GGA-PBEsol predicts that FeCoSi (#62) has an a-axis lattice constant of 4.802 Å, a unit-cell edge length b of 3.718 Å and a c-axis lattice parameter of 7.040 Å. In experiments on it, a = 4.942, b = 3.776, c = 7.172 Å (powder, Guinier X-ray diffraction, on the paper's own axes).

WC predicts that a neutral vacant Pb site (site 2 of 2) in MgPb₃S₄ (#166) (32-atom host supercell) has a computed maximum bandgap in the neighbourhood of the Fermi energy of 0.430 eV and a computed E_gap (HOMO-LUMO) of 0.000 eV.

r²SCAN predicts that In₂Te (#63) has an atomic volume of 30.8 A^3/atom.

DFT-LDA gives the (010) surface of ZrNbNiP (P21/m) (5.3 Å film) a vacuum work function of 3.96 eV.